Simulation summary

DFT-LDA predicts that the (001) surface of InI (Cmcm) (9.3 Å film) has an EA of 3.75 eV.

DFT (PBEsol) predicts that the V_O⁰ defect (next to 2 Ir and 1 W) in orthorhombic WIrO4 (Cmmm) (24-atom cell, from the pure elements) has a formation energy of 4.00 eV.

DFT (PBEsol) gives trigonal InGaAlAs3 (11-20) (P3m1) (6.2 Å film) an EA of 4.83 eV.

When Sr (fcc, Fm-3m) is measured, the work function is 2.59 eV. r2SCAN+D3(BJ) gives the (001) surface of Sr (Fm-3m) (18.0 Å film) a work function of 2.54 eV.

DFT (PBEsol) predicts that the (110) surface of Si2N2O (Cmc21) (18.8 Å film) has an ionization energy of 6.76 eV.

r2SCAN+rVV10 gives orthorhombic TiGeO4 (100) (Cmmm) (9.6 Å film) a specific surface energy of 1.11 J/m2.

In the lab, Ge (Fd-3m) shows a volume of 22.64 Å³/atom (298 K, diffraction). PET-MAD-S 1.6 (machine-learned potential) gives germanium a V/N of 23.0 Å³/atom.

r2SCAN meta-GGA predicts that tetragonal lithium gallate (110) (P4/mmm) (4.2 Å film) (remark: doubtful: it includes the strain energy of another functional's geometry) has a specific surface energy of 0.59 J/m2.